formula	symmetry	system	expt.	functional	remark	result
Pb₂MnSr	No. 139	using the SrMnSn₂ cell parameters	-	LDA	-	density of states within about 0.2 eV of the Fermi level 0.817 states/eV per atom; spin polarisation near the Fermi level -13.84 %; largest spin moment on one atom 2.949 μB
Pr2CuO4	I4/mmm	-	ordered moment = 0.4 μB (for Cu, neutron scattering)	PW91	-	density of states within about 0.2 eV of the Fermi level 2.830 states/eV per atom; spin polarisation near the Fermi level 97.60 %; largest spin moment on one atom 1.731 μB
SnSrCSe	No. 160	2 GPa	-	PBE	doubtful	density of states within about 0.2 eV of the Fermi level 0.328 states/eV per atom
NbTiSi₄	No. 22	-0.8% uniaxial deformation along [100]	-	PBEsol	-	density of states within about 0.2 eV of the Fermi level 0.262 states/eV per atom; energy relative to the unstrained cell 1.147 meV/atom; uniaxial stress, positive in tension -2.995 GPa
RuCuAl4	P4/mmm	-	-	PBEsol	-	density of states within about 0.2 eV of the Fermi level 0.345 states/eV per atom
umangite (Cu₃Se₂)	-	-	-	PBEsol	-	density of states within about 0.2 eV of the Fermi level 0.813 states/eV per atom
CoIrSi₄	No. 123	-	-	BLYP	-	density of states within about 0.2 eV of the Fermi level 0.338 states/eV per atom
antiperovskite AlMn₃C	-	using the Mn₃GaC cell parameters	unstrained AlMn3C (perovskite type, Pm-3m): ordered moment = 1.25 μB (for Mn)	r²SCAN+rVV10	-	density of states within about 0.2 eV of the Fermi level 0.522 states/eV per atom; spin polarisation near the Fermi level -36.64 %; largest spin moment on one atom 3.269 μB
ZrHf₂C₃	No. 139	using the Hf₂TiC₃ cell parameters	-	optB88-vdW	-	density of states within about 0.2 eV of the Fermi level 0.129 states/eV per atom
Al₂IrLi	No. 225	-	-	PBE	-	density of states within about 0.2 eV of the Fermi level 0.390 states/eV per atom; mean Fermi velocity 7.774 10⁵ m/s
calcite-type FeBO₃	No. 167	+1.6% uniaxial deformation along [0001]	unstrained FeBO3 (R-3c): ordered moment = 4.7 μB (for Fe, 77 K)	LDA	not the ground state	density of states within about 0.2 eV of the Fermi level 0.384 states/eV per atom; spin polarisation near the Fermi level -29.39 %; largest spin moment on one atom 4.181 μB
AuPt	No. 123	(110) biaxial strain, ε = +0.5%	-	PBEsol+SOC	-	density of states within about 0.2 eV of the Fermi level 0.719 states/eV per atom; mean Fermi velocity 5.166 10⁵ m/s
Ga2BiCl	P-6m2	-	-	r²SCAN+rVV10	-	density of states within about 0.2 eV of the Fermi level 0.285 states/eV per atom
WTaC₂	No. 123	(001) in-plane biaxial strain of +1.5%, no out-of-plane cell relaxation	-	RPBE	-	density of states within about 0.2 eV of the Fermi level 0.410 states/eV per atom; mean Fermi velocity 8.234 10⁵ m/s
MoNb	No. 65	+3.6% shear deformation between [010] and [001]	-	SCAN	-	density of states within about 0.2 eV of the Fermi level 0.606 states/eV per atom; mean Fermi velocity 7.714 10⁵ m/s; energy relative to the unstrained cell 8.536 meV/atom; shear stress 4.415 GPa
Zn₂AgCo	No. 123	(001) in-plane biaxial strain of +1%, no out-of-plane cell relaxation	-	PBE	doubtful	density of states within about 0.2 eV of the Fermi level 0.513 states/eV per atom
SnPbTa₆	No. 200	-	-	WC	-	density of states within about 0.2 eV of the Fermi level 1.139 states/eV per atom
Sn₂Cu₃Ni₃	No. 187	+4.5% shear deformation between [112̄0] and [11̄00]	-	LDA	-	density of states within about 0.2 eV of the Fermi level 0.511 states/eV per atom; energy relative to the unstrained cell 4.181 meV/atom; shear stress 2.392 GPa
epsilon-Fe	-	-1.5% uniaxial deformation along [112̄0]	-	PBE	doubtful	density of states within about 0.2 eV of the Fermi level 1.270 states/eV per atom; mean Fermi velocity 3.621 10⁵ m/s; energy relative to the unstrained cell 3.599 meV/atom; uniaxial stress, positive in tension -7.512 GPa
SnPt3	Pm-3m	on the lattice of VPt3	-	PBEsol	-	density of states within about 0.2 eV of the Fermi level 0.276 states/eV per atom
Pt2Pd3Ge2Si3	P3m1	-	-	MS2	-	density of states within about 0.2 eV of the Fermi level 0.399 states/eV per atom
WV₃C₄	No. 221	-	-	revPBE	-	density of states within about 0.2 eV of the Fermi level 0.534 states/eV per atom
Ni₅PdFeMn	No. 123	-	-	LDA	doubtful	density of states within about 0.2 eV of the Fermi level 0.781 states/eV per atom; spin polarisation near the Fermi level -29.79 %
ZrNbMo2N4	P2/m	-1.5% biaxial strain in the (001) plane	-	PBEsol	-	density of states within about 0.2 eV of the Fermi level 0.306 states/eV per atom; energy relative to the unstrained cell 9.995 meV/atom; mean in-plane stress, positive in tension -10.46 GPa
Ti₃VSi₄	No. 6	using the HfTi₃Si₄ cell parameters	-	r²SCAN+rVV10	-	density of states within about 0.2 eV of the Fermi level 0.547 states/eV per atom
Co₅Fe₃	No. 25	+0.75% uniaxial deformation along [001]	-	PBE	-	density of states within about 0.2 eV of the Fermi level 0.869 states/eV per atom; spin polarisation near the Fermi level -64.44 %; largest spin moment on one atom 2.755 μB; energy relative to the unstrained cell 0.500 meV/atom; uniaxial stress, positive in tension 2.033 GPa
MoTiCN	No. 160	-	-	PBEsol	-	density of states within about 0.2 eV of the Fermi level 0.398 states/eV per atom; mean Fermi velocity 5.158 10⁵ m/s
Ti₂MoNbSi₄	No. 25	-	-	PBE	-	density of states within about 0.2 eV of the Fermi level 0.490 states/eV per atom
L10 PtNi	No. 123	-	Ni0.5Pt0.5 (alloy, Fm-3m): ordered moment = 0.28 μB (for Ni, magnetic diffuse neutron scattering)	revPBE	-	density of states within about 0.2 eV of the Fermi level 1.411 states/eV per atom; mean Fermi velocity 3.396 10⁵ m/s; spin polarisation near the Fermi level -49.13 %; largest spin moment on one atom 0.722 μB
Ni	-	-1.5% uniaxial deformation along [110]	unstrained Ni (Fm-3m): ordered moment = 0.6 μB (for Ni, reduced to saturation at 0 K)	PBEsol	-	density of states within about 0.2 eV of the Fermi level 1.610 states/eV per atom; mean Fermi velocity 2.939 10⁵ m/s; spin polarisation near the Fermi level -79.12 %; largest spin moment on one atom 0.691 μB; energy relative to the unstrained cell 2.425 meV/atom; uniaxial stress, positive in tension -4.958 GPa
NbTa₂Te₆	No. 8	(100) biaxial strain, ε = +0.75%	-	rev-vdW-DF2	-	density of states within about 0.2 eV of the Fermi level 0.387 states/eV per atom
PbSiCSn	No. 156	using the GeSiCSn cell parameters	-	AM05	-	density of states within about 0.2 eV of the Fermi level 0.329 states/eV per atom